{"compound": "Ag1 Pd1 Ti2", "space_group": "P4/mmm, no. 123", "method": "HSE06", "heat of formation [eV atom⁻¹]": -0.2}
{"compound": "zinc-blende CdTe", "space_group": "F4̄3m, no. 216", "system": "+2% axial strain in the [001] direction", "method": "r²SCAN", "remark": "without LO-TO splitting", "highest optical phonon frequency at Γ [cm-1]": 137, "experimental value": "unstrained CdTe (F-43m): highest zone-centre phonon 141 cm⁻¹ (Raman scattering)"}
{"compound": "Br5 Ca1 Cl1 Mg1 Tl2", "space_group": "P1, no. 1", "method": "HSE06", "remark": "doubtful: it includes the strain energy of another functional's geometry", "formation energy referenced to the R3̄ phases of CaMgTl₂Cl₆ and CaMgTl₂Br₆ [meV per atom]": 0.422}
{"compound": "Cd1 Mg2 O4 Zn1", "space_group": "P4̄m2, no. 115", "method": "r²SCAN", "static ε_r": 7}
{"compound": "Co1 La2 Sn1", "space_group": "R3m, no. 160", "method": "r²SCAN", "mean magnitude of the group velocity on the Fermi surface [10⁵ m/s]": 2.359}
{"compound": "Ca2 O7 Sb2", "space_group": "C2/m, no. 12", "method": "GGA-PBEsol", "hole effective mass m_h* harmonically averaged over directions [m₀]": 2.275, "G_H [GPa]": 28.87, "VRH Young's modulus [GPa]": 77.85, "polycrystalline Poisson's ratio ν (Hill average)": 0.348, "longitudinal wave speed c_L in a polycrystal [km/s]": 5.507}
{"compound": "fluorite CeO₂", "system": "biaxially strained by -4.5% in the (110) plane", "method": "r²SCAN", "average volume per atom [Å^3/atom]": 13, "experimental value": "unstrained CeO2 (Fm-3m): volume 13.19 Å³/atom (295 K, diffraction)"}
{"compound": "B1 Mg3 N3", "space_group": "P4/mmm, no. 123", "system": "-1.2% axial strain in the [110] direction", "method": "r²SCAN", "lowest optical phonon frequency at Γ (imaginary shown as negative) [cm-1]": 149.5, "orientation-averaged phonon thermal conductivity at room temperature [W/(m·K)]": 17.60, "κ_lat ⊥ c at room temperature [W/(m·K)]": 19.94, "lattice contribution to the c-axis thermal conductivity at room temperature [W/(m·K)]": 12.93, "mean κ_lat of the monoisotopic crystal at room temperature [W/(m·K)]": 18.11}
{"compound": "Cs1 I6 La1 Na2", "space_group": "R3, no. 146", "method": "TPSS", "remark": "doubtful", "hole effective mass m_h* harmonically averaged over directions [m₀]": 1.867}
{"compound": "Ca1 Ge1 In1", "space_group": "C2/m, no. 12", "method": "r2SCAN+D3(BJ)", "remark": "doubtful: it includes the strain energy of another functional's geometry", "heat of formation [eV atom⁻¹]": -0.5}
{"compound": "Cu3 Ru1", "space_group": "I4/mmm, no. 139", "method": "r²SCAN", "basal-plane ρ_e-ph at room temperature [μΩ cm]": 29.61, "phonon resistivity ρ_ph parallel to c at room temperature [μΩ cm]": 20.87, "electron-phonon mass enhancement parameter λ": 0.202, "electronic mean free path at room temperature [nm]": 5.258}
{"compound": "CoNiW2P4", "space_group": "P-3m1", "method": "rMS-RPBEl", "density of states within about 0.2 eV of the Fermi energy [states/eV per atom]": 0.297}
{"compound": "Ba6 Mg1 O8 Zn1", "space_group": "R32, no. 155", "method": "MACE-MPA-0 (machine-learned potential)", "lowest optical phonon frequency at Γ (imaginary shown as negative) [cm-1]": 50.75}
{"compound": "Hf1 S2 Te2 Zr1", "space_group": "Cm, no. 8", "system": "biaxially strained by +1% in the (100) plane", "method": "r2SCAN+D3(BJ)", "E(ε) − E(0) [meV per atom]": 1.787, "⟨σ_∥⟩ (tension positive) [GPa]": 1.110}
{"compound": "In2 Pd1 Zn3 Zr2", "space_group": "P4̄m2, no. 115", "system": "keeping the Zr₂PdCu₃In₂ lattice", "method": "GGA-PBEsol", "computed VBM–CBM gap [eV]": 0.0}
{"compound": "La3HfSc2Ga6", "space_group": "Cmmm", "method": "HISS", "average volume per atom [Å^3/atom]": 22}